DFT results

WC-type MoN (space group P-6m2) by PET-OMat-S (machine-learned potential) (remark: without LO-TO splitting) => highest Γ-point phonon frequency 428 cm-1
ω-titanium, pressure: 2 GPa by PET-MAD-S 1.6 (machine-learned potential) => mean atomic volume 16.8 Å³ per atom [measured: Ti (P63/mmc) at ambient pressure: volume = 17.66 Å³/atom (diffraction)]
K2SnAs2 (space group Ibam) by PBEsol => mean atomic volume 33.3 Å³ per atom
dicesium trisulfide (space group Cmc2_1), biaxially strained by -1% in the (010) plane by PBEsol => lowest ω_opt(Γ) (< 0 if imaginary) 28.86 cm-1
TaRuCoAl (space group P4mm) by LDA => mean atomic volume 13.3 Å³ per atom
Hg3Sb (space group Fm-3m) by PET-OMAD-S (machine-learned potential) => mean atomic volume 24.0 Å³ per atom
ZrW2N3 (space group P-3m1) by PET-OMAD-S (machine-learned potential) => stiffness matrix element C44 162.8 GPa
TlFe3O6 (space group P2/c) by PBE+U => mean atomic volume 13.1 Å³ per atom
PbSn3S4 (space group R-3m), pressure: 6 GPa by r2SCAN => mean atomic volume 22.8 Å³ per atom
Zr2VRu3Si3 (space group Amm2) by SevenNet-0 (machine-learned potential) => lowest ω_opt(Γ) (< 0 if imaginary) 97.43 cm-1
TaNb2VO10 (space group P-4) by PBE => calculated energy gap 2.15 eV
alpha-thallium, biaxially strained by -1% in the (0001) plane by PW91 (remark: doubtful) => elastic strain energy 1.264 meV per atom
TaHfSi (space group P3212) by PET-OMat-S (machine-learned potential) (remark: without LO-TO splitting) => highest Γ-point phonon frequency 292 cm-1
In5NP3As (space group Imm2) by PBEsol => heat of formation -0.08 eV atom⁻¹
SnTiO3 (space group Amm2) by r2SCAN => calculated energy gap 1.51 eV [measured: SnTiO3 (R-3): band gap = 1.82 eV (powder, diffuse reflectance)]
sodium metaborate (space group P2_1/c) by r2SCAN => mean atomic volume 12.7 Å³ per atom [measured: NaBO2 (R-3c): volume = 11.08 Å³/atom (diffraction)]
NbMo3 (space group Cmmm), -1% uniaxial strain along [010] by PET-OMat-S (machine-learned potential) => mean atomic volume 16.3 Å³ per atom
ordered AlP0.5As0.5 (space group R3m), pressure: 2 GPa by PBE => electron effective mass m* 0.32 m0
Hf3CN2 (space group P-3m1), +1.6% biaxial strain in the (0001) plane by TPSS => electronic density of states near the Fermi level (within about 0.2 eV) 0.275 states/eV per atom
ordered Sn0.5Ge0.5S2 (space group I-4), [100] axis strained uniaxially by +0.8% by MACE-MPA-0 (machine-learned potential) => mean atomic volume 27.4 Å³ per atom
hexagonal diamond (carbon), biaxially strained by -1% in the (0001) plane by rSCAN => mean atomic volume 5.5 Å³ per atom [measured: unstrained C (P63/mmc): volume = 5.66 Å³/atom (diffraction)]
Sc2InN3 (space group I4/mmm), [001] axis strained uniaxially by -2.25% by SevenNet-0 (machine-learned potential) => mean atomic volume 11.9 Å³ per atom
TaNbSb2O10 (space group Pm), +1.5% biaxial strain in the (100) plane, other dimensions held by PBEsol => calculated Eg (direct) 1.593 eV
In6Sb5N (space group P31m), biaxially strained by -2.4% in the (0001) plane by PET-OMAD-S (machine-learned potential) => elastic strain energy 10.71 meV per atom, direction-averaged in-plane stress σip (positive for tension) -2.447 GPa
In6AsSb5 (space group P3m1) by LDA => heat of formation -0.09 eV atom⁻¹
Ba2HfZrP4 (space group P4mm) by MACE-MPA-0 (machine-learned potential) => stiffness matrix element C11 14.72 GPa, stiffness matrix element C12 120.7 GPa, stiffness matrix element C13 27.79 GPa, stiffness matrix element C33 64.57 GPa, stiffness matrix element C44 9.82 GPa
CuGaI4 (space group P2/m) by PBE+D3(BJ) => bulk modulus B 22 GPa
HfZrSi2O8 (space group Pmmm), keeping the HfZrGe2O8 lattice by PBE => nearest-neighbor distance averaged over all atoms 1.962 angstrom, average nearest-neighbor distance at the 6-coordinate Si site 1.971 angstrom
B20 ruthenium monosilicide, pressure: 4.5 GPa by PBE => lowest ω_opt(Γ) (< 0 if imaginary) 161.4 cm-1
MgZnSiO4 (space group Imma) by MACE-MPA-0 (machine-learned potential) => heat of formation -2.40 eV atom⁻¹
FeCo2NiB4 (space group Pm), +2% biaxial strain in the (010) plane by LDA => maximum first-shell bond length around cobalt 2.144 angstrom, ε⊥ (normal to the (010) plane) -1.995 %
Al2B3N4P (space group R3m) by PBE+D3(BJ) => mean atomic volume 8.8 Å³ per atom